Computed values

compound  symmetry  method  G (polycrystalline average) [GPa]  Young's modulus of a randomly oriented polycrystal [GPa]  isotropic Poisson ratio ν  elastic stiffness constant C11 [GPa]  elastic stiffness constant C12 [GPa]  elastic stiffness constant C13 [GPa]  expt.
portlandite (CaO2H2)  -  r2SCANh  22.8  56.8  0.246  110  35.0  11.4  shear modulus = 20.9 GPa (single crystal, Brillouin scattering), Young's modulus = 52.2 GPa (single crystal, Brillouin scattering), Poisson's ratio = 0.23 (single crystal, Brillouin scattering), C11 = 102 GPa (single crystal, Brillouin scattering), C12 = 30.2 GPa (single crystal, Brillouin scattering), C13 = 8.9 GPa (single crystal, Brillouin scattering)
δ-MoN  P63mc  LDA  243  602  0.241  609  222  258  shear modulus = 190 GPa (ultrasonic sound velocities)